Simulation summary

monoclinic NaY₂AgSe₄ [No. 10] / PBEsol / volume 24 Å^3/atom
tetragonal HfRhPtMg [No. 119] / PBEsol (remark: doubtful) / intraband plasma energy for polarisation parallel to the basal plane 2.555 eV / free-carrier plasma energy in the c direction 7.684 eV / basal-plane resistivity scaling figure of merit (ρ_0λ) 46.11 10⁻¹⁶ Ω m²
stannite Cu₂HgSnS₄, uniaxially strained by +1% along [110] / HISS / theoretical band gap E_g 1.3 eV [experiment: unstrained Cu2HgSnS4 (I-42m): band gap = 0.9 eV (powder, diffuse reflectance)]
tetragonal Au₂AgIn [No. 119] / PBEsol (remark: without LO-TO splitting) / ω_max(Γ) 146 cm⁻¹
tetragonal La₃Ni₂Au [No. 123] / HISS (remark: without LO-TO splitting) / ω_max(Γ) 115 cm⁻¹
cubic ordered Sc₀.₇₅Al₀.₂₅N [No. 221], under biaxial strain of +4.5% in the (001) plane / rMS-RPBEl / volume 12 Å^3/atom
rhombohedral TiVC [No. 166] / HSE06 / volume 12 Å^3/atom
VP4 [C2/c], -2.4% biaxial strain in the (100) plane / r²SCAN / electronic density of states near the Fermi level (within about 0.2 eV) 0.421 states/eV per atom / E(ε) − E(0) 14.21 meV per atom / average in-plane normal stress (+ tensile, − compressive) -6.340 GPa
tetragonal TiPd₂Cd [No. 123], keeping the TiPd₂In lattice / PBEsol / basal-plane resistivity scaling figure of merit (ρ_0λ) 10.05 10⁻¹⁶ Ω m² / ρλ along the c-axis 10.21 10⁻¹⁶ Ω m²
2H-niobium disulfide / BEEF-vdW / electronic density of states near the Fermi level (within about 0.2 eV) 0.947 states/eV per atom
orthorhombic Ge₂Sn₄SiC [No. 38], uniaxially strained by -0.8% along [100] / r²SCAN / longest Ge bond length in the first coordination shell 2.073 angstrom / average Poisson strain 0.223 %
NaAlS2 [P-3m1] / HSE06 / theoretical direct band gap 4.266 eV
rhombohedral ordered Cd₀.₅Hg₀.₅S [No. 160], pressurized to 6 GPa / Stillinger-Weber (force field) / volume 23 Å^3/atom
rhombohedral CsRb₂Mg₃H₉ [No. 160] / r²SCAN / enthalpy of formation -0.3 eV per atom
tetragonal TaV₃P₂ [No. 107] / HSE06 / theoretical band gap E_g 0.0 eV
Cr3Ge [Pm-3n], -3% biaxial strain in the (001) plane / PBEsol (remark: without LO-TO splitting) / ω_max(Γ) 374 cm⁻¹